DFT results

Calculations on KCa₄AsO₃ (P-6m2) with MACE-MPA-0 (machine-learned potential) yield a G_VRH of 15.92 GPa, an isotropic Young's modulus in the Voigt–Reuss–Hill (VRH) scheme of 42.06 GPa, a second-order elastic constant C11 of 88.87 GPa, a second-order elastic constant C12 of 58.67 GPa, a second-order elastic constant C13 of 15.27 GPa and a second-order elastic constant C33 of 42.86 GPa.
With MACE-MPA-0 (machine-learned potential), we obtain for LaInSc₂O₆ (R3) a G_VRH of 57.44 GPa, an isotropic Young's modulus in the Voigt–Reuss–Hill (VRH) scheme of 149.2 GPa, a second-order elastic constant C11 of 252.0 GPa, a second-order elastic constant C12 of 115.1 GPa, a second-order elastic constant C13 of 60.43 GPa and a second-order elastic constant C33 of 171.8 GPa.
Experimentally, MnFeNi (alloy, Fm-3m) has a shear modulus of 76.1 GPa (293 K). With MEAM (force field), we obtain for MnFeNi (Imm2) a G_VRH of 54.95 GPa, an isotropic Young's modulus in the Voigt–Reuss–Hill (VRH) scheme of 148.2 GPa, a ν_H of 0.349, a speed of sound (longitudinal, polycrystalline) of 5.454 km/s, a transverse sound velocity v_t of the polycrystalline aggregate of 2.626 km/s and a θ_D^el of 386.4 K.
Calculations on SrPbTi₂O₆ (Fm-3m) with SevenNet-0 (machine-learned potential) yield a G_VRH of 91.58 GPa, an isotropic Young's modulus in the Voigt–Reuss–Hill (VRH) scheme of 232.1 GPa, a second-order elastic constant C11 of 286.0 GPa, a second-order elastic constant C12 of 106.0 GPa, a second-order elastic constant C44 of 92.64 GPa and a ν_H of 0.267.
When AlSb (F-43m) is measured, the shear modulus is 31.9 GPa, the Young's modulus is 83 GPa (polycrystal, 298 K), the C11 is 89.4 GPa (300 K), the C12 is 44.3 GPa (cubic ZnS structure), the C44 is 41.6 GPa (cubic ZnS structure) and the Poisson's ratio is 0.268 (isotropic average of measured elastic constants). With PET-MAD-S 1.6 (machine-learned potential), we obtain for AlSb a G_VRH of 26.40 GPa, an isotropic Young's modulus in the Voigt–Reuss–Hill (VRH) scheme of 67.55 GPa, a second-order elastic constant C11 of 74.15 GPa, a second-order elastic constant C12 of 39.43 GPa, a second-order elastic constant C44 of 34.97 GPa and a ν_H of 0.279.
Experimentally, HfO2 (P21/c) has a shear modulus of 109.2 GPa (powder, sonic resonance at room temperature). Experimentally, HfO2 (monoclinic, P21/c) has a Young's modulus of 240 GPa (298 K). With PET-OMat-S (machine-learned potential), we obtain for rutile HfO₂ (P4₂/mnm) a G_VRH of 98.18 GPa, an isotropic Young's modulus in the Voigt–Reuss–Hill (VRH) scheme of 255.0 GPa, a second-order elastic constant C11 of 257.9 GPa, a second-order elastic constant C12 of 191.5 GPa, a second-order elastic constant C13 of 141.6 GPa and a second-order elastic constant C33 of 464.8 GPa.
Calculations on HgF2 (Fm-3m) with LDA+U yield a G_VRH of 21.03 GPa, an isotropic Young's modulus in the Voigt–Reuss–Hill (VRH) scheme of 59.61 GPa, a second-order elastic constant C11 of 171.0 GPa, a second-order elastic constant C12 of 93.98 GPa and a second-order elastic constant C44 of 13.69 GPa.
Calculations on Zr₃NiSi₄ (Pm) with PET-OMat-S (machine-learned potential) yield a G_VRH of 46.46 GPa and an isotropic Young's modulus in the Voigt–Reuss–Hill (VRH) scheme of 122.9 GPa.
With DFT-r2SCAN, we obtain for cubic VFeSb (on the lattice of NbFeSb) (remark: doubtful) a G_VRH of 19.69 GPa, an isotropic Young's modulus in the Voigt–Reuss–Hill (VRH) scheme of 53.25 GPa, a second-order elastic constant C11 of 148.8 GPa, a second-order elastic constant C12 of 15.70 GPa, a second-order elastic constant C44 of 5.87 GPa and a largest on-site spin moment of 2.085 Bohr magnetons.
With PET-OMAD-S (machine-learned potential), we obtain for Sr₂ScVO₆ (P4/mmm) a G_VRH of 91.63 GPa, an isotropic Young's modulus in the Voigt–Reuss–Hill (VRH) scheme of 229.8 GPa, a second-order elastic constant C11 of 303.8 GPa, a second-order elastic constant C12 of 87.98 GPa, a second-order elastic constant C13 of 74.52 GPa and a second-order elastic constant C33 of 319.1 GPa.
With PET-MAD-S 1.6+D3(BJ) (machine-learned potential), we obtain for Cs₂HgTe₂ (Pbam) a G_VRH of 4.84 GPa, an isotropic Young's modulus in the Voigt–Reuss–Hill (VRH) scheme of 12.81 GPa, a ν_H of 0.323, a speed of sound (longitudinal, polycrystalline) of 1.917 km/s, a transverse sound velocity v_t of the polycrystalline aggregate of 0.979 km/s and a θ_D^el of 90.21 K.
Calculations on ordered Mg₀.₅Cd₀.₅WO₄ (P2) with PET-OMat-S (machine-learned potential) yield a G_VRH of 52.61 GPa, an isotropic Young's modulus in the Voigt–Reuss–Hill (VRH) scheme of 138.3 GPa, a ν_H of 0.315, a speed of sound (longitudinal, polycrystalline) of 5.247 km/s, a transverse sound velocity v_t of the polycrystalline aggregate of 2.728 km/s and a θ_D^el of 392.9 K.
With DFT-PBE, we obtain for ordered CdS₀.₅Se₀.₅ (P3m1) (on the lattice of Hg2SSe) a G_VRH of 16.33 GPa, an isotropic Young's modulus in the Voigt–Reuss–Hill (VRH) scheme of 43.34 GPa, a second-order elastic constant C11 of 64.70 GPa, a second-order elastic constant C12 of 32.79 GPa and a second-order elastic constant C13 of 26.74 GPa.
Calculations on LiSbTe₂ (R-3m) with DFT-PBEsol yield a G_VRH of 21.84 GPa, an isotropic Young's modulus in the Voigt–Reuss–Hill (VRH) scheme of 54.29 GPa, a second-order elastic constant C11 of 72.03 GPa, a second-order elastic constant C12 of 19.72 GPa and a second-order elastic constant C13 of 21.89 GPa.
Calculations on ordered Ga₀.₄Al₀.₆P₀.₄As₀.₆ (R3m) with MACE-MPA-0 (machine-learned potential) yield a G_VRH of 38.26 GPa, an isotropic Young's modulus in the Voigt–Reuss–Hill (VRH) scheme of 99.34 GPa, a second-order elastic constant C11 of 142.0 GPa, a second-order elastic constant C12 of 58.61 GPa, a second-order elastic constant C13 of 46.44 GPa and a second-order elastic constant C33 of 151.0 GPa.
Measurements on Bi (R-3m) find a shear modulus of 12 GPa (cast), a Young's modulus of 32 GPa (in tension), a C11 of 63.4 GPa (at 290 K, by ultrasonic pulse echo overlap, on a single crystal), a C12 of 24.42 GPa (295 K, quoted from Pace et al.), a C13 of 24.7 GPa (trigonal, single crystal, 298 K, adiabatic) and a C33 of 38.2 GPa (single crystal, 295 K). Calculations on rhombohedral Bi with PET-OMAD-S (machine-learned potential) yield a G_VRH of 14.36 GPa, an isotropic Young's modulus in the Voigt–Reuss–Hill (VRH) scheme of 37.78 GPa, a second-order elastic constant C11 of 61.76 GPa, a second-order elastic constant C12 of 24.39 GPa, a second-order elastic constant C13 of 25.72 GPa and a second-order elastic constant C33 of 39.53 GPa.
With MACE-MPA-0 (machine-learned potential), we obtain for Mg₂AsBr (R-3m) a G_VRH of 12.90 GPa, an isotropic Young's modulus in the Voigt–Reuss–Hill (VRH) scheme of 35.13 GPa, a second-order elastic constant C11 of 84.44 GPa, a second-order elastic constant C12 of 32.19 GPa, a second-order elastic constant C13 of 19.24 GPa and a second-order elastic constant C33 of 73.01 GPa.
With DFT-r2SCAN, we obtain for CsO₃Cl (R3m) a G_VRH of 9.66 GPa, an isotropic Young's modulus in the Voigt–Reuss–Hill (VRH) scheme of 24.58 GPa, a second-order elastic constant C11 of 35.94 GPa, a second-order elastic constant C12 of 12.98 GPa and a second-order elastic constant C13 of 12.04 GPa.
With PET-OMAD-S+D3(BJ) (machine-learned potential), we obtain for ZrPtS₄ (C2/m) a G_VRH of 19.97 GPa, an isotropic Young's modulus in the Voigt–Reuss–Hill (VRH) scheme of 52.30 GPa, a frequency of the highest optical mode at Γ in the computed cell of 359.0 cm^-1, a total-energy difference E − E(ordered P2/m) of -11.79 meV/atom and a ν_H of 0.310.
Calculations on ordered Mg₀.₇₅Zn₀.₂₅S (Pm-3m) with DFT-PBEsol yield a G_VRH of 54.09 GPa, an isotropic Young's modulus in the Voigt–Reuss–Hill (VRH) scheme of 133.4 GPa, a second-order elastic constant C11 of 155.8 GPa, a second-order elastic constant C12 of 46.86 GPa, a second-order elastic constant C44 of 53.85 GPa and a ν_H of 0.233.
With EAM (force field), we obtain for Fe2CoNi (P4/mmm) a G_VRH of 45.84 GPa, an isotropic Young's modulus in the Voigt–Reuss–Hill (VRH) scheme of 124.1 GPa, a second-order elastic constant C11 of 154.7 GPa, a second-order elastic constant C12 of 136.0 GPa, a second-order elastic constant C13 of 129.5 GPa and a second-order elastic constant C33 of 168.5 GPa.
Calculations on CdIn₂Se₂Te₂ (C2) with SevenNet-l3i5 (machine-learned potential) yield a G_VRH of 11.83 GPa, an isotropic Young's modulus in the Voigt–Reuss–Hill (VRH) scheme of 30.04 GPa, a ν_H of 0.269, a speed of sound (longitudinal, polycrystalline) of 2.669 km/s, a transverse sound velocity v_t of the polycrystalline aggregate of 1.500 km/s and a θ_D^el of 153.3 K.
With SevenNet-0 (machine-learned potential), we obtain for cubic perovskite ScLaO₃ (Pm-3m) a G_VRH of 85.48 GPa, an isotropic Young's modulus in the Voigt–Reuss–Hill (VRH) scheme of 218.0 GPa, a second-order elastic constant C11 of 313.9 GPa, a second-order elastic constant C12 of 85.61 GPa, a second-order elastic constant C44 of 70.34 GPa and a ν_H of 0.275.
Calculations on RbLaBi (I4/mmm) with MACE-MPA-0 (machine-learned potential) yield a G_VRH of 11.57 GPa, an isotropic Young's modulus in the Voigt–Reuss–Hill (VRH) scheme of 28.77 GPa, a second-order elastic constant C11 of 37.45 GPa, a second-order elastic constant C12 of 12.52 GPa, a second-order elastic constant C13 of 8.73 GPa and a second-order elastic constant C33 of 33.88 GPa.
With SevenNet-l3i5 (machine-learned potential), we obtain for Ce₃ZrO₈ (P4/mmm) a G_VRH of 75.85 GPa, an isotropic Young's modulus in the Voigt–Reuss–Hill (VRH) scheme of 200.8 GPa, a second-order elastic constant C11 of 288.1 GPa, a second-order elastic constant C12 of 177.2 GPa, a second-order elastic constant C13 of 103.7 GPa and a second-order elastic constant C33 of 358.9 GPa.
Calculations on BiAl₃O₆ (Pm) with SevenNet-l3i5 (machine-learned potential) yield a G_VRH of 28.33 GPa, an isotropic Young's modulus in the Voigt–Reuss–Hill (VRH) scheme of 75.09 GPa, a ν_H of 0.325, a speed of sound (longitudinal, polycrystalline) of 5.014 km/s, a transverse sound velocity v_t of the polycrystalline aggregate of 2.551 km/s and a θ_D^el of 347.2 K.
With PET-MAD-S 1.6 (machine-learned potential), we obtain for Ta₂Nb₃CN₄ (Cm) a G_VRH of 207.6 GPa and an isotropic Young's modulus in the Voigt–Reuss–Hill (VRH) scheme of 493.1 GPa.
With PET-OMAD-S+D3(BJ) (machine-learned potential), we obtain for ZnGeN₂ (R3m) a G_VRH of 78.69 GPa, an isotropic Young's modulus in the Voigt–Reuss–Hill (VRH) scheme of 204.1 GPa, a second-order elastic constant C11 of 292.9 GPa, a second-order elastic constant C12 of 118.2 GPa, a second-order elastic constant C13 of 89.64 GPa and a second-order elastic constant C33 of 323.8 GPa.
With rigid-ion Morse (force field), we obtain for MgCoO₂ (P3m1) (remark: not the ground state) a G_VRH of 31.43 GPa, an isotropic Young's modulus in the Voigt–Reuss–Hill (VRH) scheme of 86.57 GPa, a second-order elastic constant C11 of 170.6 GPa, a second-order elastic constant C12 of 111.3 GPa, a second-order elastic constant C13 of 98.64 GPa and a second-order elastic constant C33 of 124.2 GPa.
Calculations on ZnBi₂PbO₆ (R3) with MACE-MPA-0 (machine-learned potential) yield a G_VRH of 20.93 GPa, an isotropic Young's modulus in the Voigt–Reuss–Hill (VRH) scheme of 57.68 GPa, a second-order elastic constant C11 of 153.8 GPa, a second-order elastic constant C12 of 103.0 GPa, a second-order elastic constant C13 of 39.79 GPa and a second-order elastic constant C33 of 91.56 GPa.
Calculations on Ni₂AuIn₃ (Cmmm) with PET-OMat-S (machine-learned potential) yield a G_VRH of 35.79 GPa and an isotropic Young's modulus in the Voigt–Reuss–Hill (VRH) scheme of 95.42 GPa.
With revPBE, we obtain for FePI (Pmn2₁) a G_VRH of 57.34 GPa, an isotropic Young's modulus in the Voigt–Reuss–Hill (VRH) scheme of 140.8 GPa, a ν_H of 0.228, a speed of sound (longitudinal, polycrystalline) of 5.131 km/s and a transverse sound velocity v_t of the polycrystalline aggregate of 3.047 km/s.